Calculated properties

crystal  symmetry  case  functional  volume per atom [Å³ per atom]  experiment
BBi2O6Sc  R3  -  PBE  14.4  -
wurtzite GaN  -  +1.5% biaxial strain in the (0001) plane  Tersoff (force field)  11.6  unstrained GaN (P63mc): volume 11.52 Å³/atom (diffraction)
PbS5Sn4  I4/mmm  -0.8% biaxial strain in the (001) plane  MACE-MPA-0 (machine-learned potential)  25.2  -
Ga5AlSb6  P3m1  +0.75% biaxial strain in the (11-20) plane  r2SCAN  29.3  -
ordered AlP0.5As0.5  P3m1  -  PET-OMat-S (machine-learned potential)  22.2  -
LaCuS2  P21/c  -2% uniaxial strain along [010]  SevenNet-0 (machine-learned potential)  20.7  unstrained LaCuS2 (P21/c): volume 20.70 Å³/atom (diffraction)
Hf2O8SiZr  I-4m2  -0.75% biaxial strain in the (001) plane  r2SCAN  11.8  -
Co3O4  Fd-3m  at 1.5 GPa  PBE  9.4  Co3O4 (Fd-3m) at ambient pressure: volume 9.43 Å³/atom (296 K, diffraction)
AgAl5AuCu3  Cm  -3% biaxial strain in the (100) plane  PBE  15.0  -
4H-SiC  P63mc  +2% biaxial strain in the (11-20) plane  PBE  10.9  unstrained SiC (R3m): volume 10.33 Å³/atom (diffraction)
Co2InNi  Cmmm  -  MACE-MPA-0 (machine-learned potential)  13.3  -
ordered Si0.5Ge0.25Sn0.25  R3m  +2.4% uniaxial strain along [1-100]  PBEsol  24.5  -
CsI6KPb2  P4/mmm  -  PBE  52.8  -
Tb4Fe13B4  Cmmm  -  PBE  14.2  -
Ge5PbSi4  I-4m2  -2% biaxial strain in the (001) plane  r2SCAN  22.5  -
CoNiRuSi6  P3m1  at 4.5 GPa  PBEsol  13.1  -
AuCuF2  R3m  at 1.5 GPa  SevenNet-0 (machine-learned potential)  13.4  -
CoCu  P63/mmc  -0.8% uniaxial strain along [1-100]  MACE-MPA-0 (machine-learned potential)  11.4  -
Ag2CaHfSn4  P4/mmm  -0.5% uniaxial strain along [110]  PBEsol  21.9  -
SnO2  I4/mmm  -  rigid-ion Morse (force field)  30.1  SnO2 (P42/mnm): volume 11.91 Å³/atom (diffraction)
Li3Cu3PAs  P3m1  -  PBEsol  13.3  -
rhombohedral CuO2Sc  -  -  PBEsol  12.6  volume 12.75 Å³/atom (diffraction)
rock-salt NTi  -  -3% biaxial strain in the (001) plane  MEAM (force field)  9.0  unstrained NTi (Fm-3m): volume 9.51 Å³/atom (diffraction)
AgCu4CoSn2  R3m  -  PBEsol  14.3  -